C4H8N6O2 (P21/c): theory against experiment

Volume: calculated: r²SCAN+rVV10 8.3 Å³/atom | expt.: 8.93 Å³/atom (295 K, diffraction)